Calculated properties

Crystal & Space group & System & Functional & Remark & Maximum local spin moment [μB] & measured \\
\hline
rutile MgF2 & P42/mnm & O substituting for F, 1 in 16 & DFT-PBEsol & doubtful & 0.778 & - \\
scandium bismuth iron oxide ScBi$_{2}$FeO$_{6}$ & R3 & - & PBE+U & not the ground state & 4.123 & - \\
half-Heusler BiGdPt & - & - & DFT-PBE & - & 6.800 & ordered moment 7.6 μB (half-Heusler (MgAgAs type), for Gd, 0 K, neutron powder diffraction) \\
Br$_{4}$CoCr$_{3}$S$_{4}$ & - & free-standing 2D crystal & DFT-PBEsol & - & 2.876 & - \\
lanthanum tantalum oxide LaTaO$_{4}$ & Cmc2$_{1}$ & N replacing O (site 2 of 4), 1 in 16 & DFT-PBEsol & doubtful & 0.461 & - \\
Fe2TeO6 & P42/mnm & - & DFT-HSE06 & not the ground state & 2.603 & ordered moment 4.19 μB (for Fe, 4.2 K) \\
lanthanum iron aluminum oxide La$_{2}$FeAlO$_{6}$ & R-3 & - & DFT-PBEsol & - & 3.957 & - \\
copper chromium sulfide CuCrS$_{2}$ & R3m & - & DFT-PBEsol & - & 2.598 & ordered moment 2.37 μB (for Cr, by neutron diffraction) \\